Calculated properties

According to DFT (r2SCAN), the Ti-Ni compound Ti2Ni in I4/mmm (+1.2% biaxial strain in the (001) plane) has a volume of 15 Å³/atom. In experiments on unstrained Ti2Ni (Fd-3m), the volume is 14.94 Å³/atom (diffraction).

At the DFT (r2SCAN) level, silver zinc aluminum sulfide (AgZn2AlS4) in I-42m shows a volume of 20 Å³/atom.

At the SCAN+rVV10 level, ordered Mg0.5Zn0.5S0.75Te0.25 in P3m1 shows a volume of 23 Å³/atom.

At the DFT (r2SCAN) level, strontium zirconium selenide (SrZrSe2) in P63/mmc shows a volume of 25 Å³/atom.